First-principles data

AgCuCl2 (space group P3m1) | PET-OMat-S (machine-learned potential) | cell volume per atom 23.0 A^3/atom
Ag1 Cu1 Ti2 (space group P4mm, no. 99) | EAM (force field) (remark: doubtful: it relaxed to a cell whose proportions differ from the given one's by over 8%) | cell volume per atom 16.4 A^3/atom
C1 N1 Nb2 (space group P4/mmm, no. 123) | r²SCAN | cell volume per atom 11.0 A^3/atom
Al1 As2 Ga1 (space group Cm, no. 8) | PET-MAD-S 1.6+D3(BJ) (machine-learned potential) | cell volume per atom 22.5 A^3/atom
1T-tantalum disulphide | PBE+D3(BJ) | cell volume per atom 18.5 A^3/atom; vs observed: TaS2 (Fmm2): volume 35.06 Å³/atom (diffraction)
Al2 As3 Ga1 (space group P3m1, no. 156) | MACE-MPA-0 (machine-learned potential) | cell volume per atom 23.5 A^3/atom
I1 P1 W1 (space group P63mc, no. 186) | r2SCAN+rVV10 | cell volume per atom 20.9 A^3/atom
Ag1 Al1 (space group R-3m, no. 166) | PET-OMat-S (machine-learned potential) | cell volume per atom 17.1 A^3/atom; vs observed: volume 17.18 Å³/atom (diffraction)
Al4 As1 Ga1 P4 (space group R3m, no. 160) | r²SCAN | cell volume per atom 20.9 A^3/atom
Cd3 S2 Te2 Zn1 (space group Cmm2, no. 35) | r²SCAN | cell volume per atom 28.2 A^3/atom
Cd1 F8 Mg3 (space group Pm-3m, no. 221) | GGA-PBEsol | cell volume per atom 10.8 A^3/atom
B2 MgSc (space group Pm-3m) | LDA | cell volume per atom 22.1 A^3/atom
beta-cobalt metal | GGA-PBEsol | cell volume per atom 10.4 A^3/atom; vs observed: volume 11.17 Å³/atom (diffraction)
Ba1 Fe2 P2 (space group I4/mmm, no. 139) | GGA-PBEsol | cell volume per atom 17.3 A^3/atom; vs observed: volume 18.35 Å³/atom (diffraction)
Ta1 W6 (space group Fmmm, no. 69) | EAM (force field) | cell volume per atom 16.1 A^3/atom
Cd4 Se1 Te3 (space group P-43m, no. 215) | SevenNet-l3i5 (machine-learned potential) | cell volume per atom 34.8 A^3/atom
Al1 B5 N6 (space group P-62m, no. 189) | PBE+D3(BJ) | cell volume per atom 9.5 A^3/atom
Ge3 N8 Si2 Sn1 (space group Pm, no. 6) | PET-OMat-S (machine-learned potential) | cell volume per atom 12.7 A^3/atom
In1 La1 Sr2 (space group Fm-3m, no. 225) | RPBE | cell volume per atom 40.2 A^3/atom
H2 Ni1 O2 (space group P-3m1, no. 164) | LDA | cell volume per atom 6.8 A^3/atom; vs observed: volume 7.80 Å³/atom (293 K, diffraction)
LiAg3O2 (space group Ibam) | r2SCAN+rVV10 | cell volume per atom 13.7 A^3/atom; vs observed: volume 14.10 Å³/atom (diffraction)
RbAlO2 (rubidium aluminate) (space group Pna21, no. 33) | PBE+D3(BJ) | cell volume per atom 15.8 A^3/atom; vs observed: RbAlO2 (Fd-3m): volume 15.47 Å³/atom (diffraction)
vacancy-ordered double perovskite caesium hexachloroplatinate | GGA-PBE | cell volume per atom 33.0 A^3/atom; vs observed: volume 29.41 Å³/atom (diffraction)
Ag1 Al6 Ni3 (space group P-3m1, no. 164) | r²SCAN | cell volume per atom 14.5 A^3/atom
Fe6 Mn1 (space group C2/m, no. 12) | GGA-PBE (remark: doubtful) | cell volume per atom 10.9 A^3/atom
SnSi2Ge3 (space group Imm2) | PET-OMAD-S (machine-learned potential) | cell volume per atom 23.4 A^3/atom
Ge1 Sn1 (space group Pmma, no. 51) | PET-OMat-S (machine-learned potential) | cell volume per atom 30.1 A^3/atom
Cd1 Hg1 Mg1 Te4 Zn1 (space group I-4, no. 82) | PET-OMat-S (machine-learned potential) | cell volume per atom 34.2 A^3/atom
Al1 As6 Ga2 In3 (space group P1, no. 1) | GGA-PBEsol | cell volume per atom 25.3 A^3/atom
Pd4 Se1 (space group P-421c, no. 114) | PET-MAD-S 1.6 (machine-learned potential) | cell volume per atom 15.9 A^3/atom
O10 P2 Ta1 V1 (space group Cm, no. 8) | PET-OMat-S (machine-learned potential) | cell volume per atom 13.0 A^3/atom
Ge1 Si5 Ti2 W1 (space group C2, no. 5) | PET-OMAD-S (machine-learned potential) | cell volume per atom 13.9 A^3/atom